DFT results

Formula  Space group  Case  Theory  Remark  Result  measured
orthorhombic GaIn3As4  #38  neutral gallium vacancy defect (VGa), 32-atom cell  DFT (PBEsol)  -  mean outward NN displacement Δr around the defect -0.240 Å; max. displacement of host atoms 0.327 Å  -
tetragonal HZO (HfZrO4)  #88  -  DFT (PBEsol)  doubtful: it includes the strain energy of another functional's geometry  ΔHf -3.52 eV per atom  -
MnP2GeSe6  -  two-dimensional crystal  DFT (PBE)  -  largest single-site spin moment (m_max) 4.550 μ_B  -
monoclinic HfZrSi2  #11  -  DFT (PBEsol)  -  minimum nearest-neighbour distance 2.451 Å  -
TiWAgCu2  I4mm  (110) surface, 7.7 Å film  r2SCAN meta-GGA  -  WF 4.13 eV  -
AuBe  P213  (001) surface, 11.6 Å film  PBE+SOC  -  WF 4.75 eV  -
orthorhombic ZnVZr  #74  -  PET-OMat-S (machine-learned potential)  -  ΔHf -0.10 eV per atom  -
rhombohedral gallium(III) sulfide (Ga2S3)  #167  -  DFT (PBE)  -  K0 84 GPa  Ga2S3 (Cc): bulk modulus = 49 GPa (powder, high-pressure X-ray diffraction data of Lai et al.)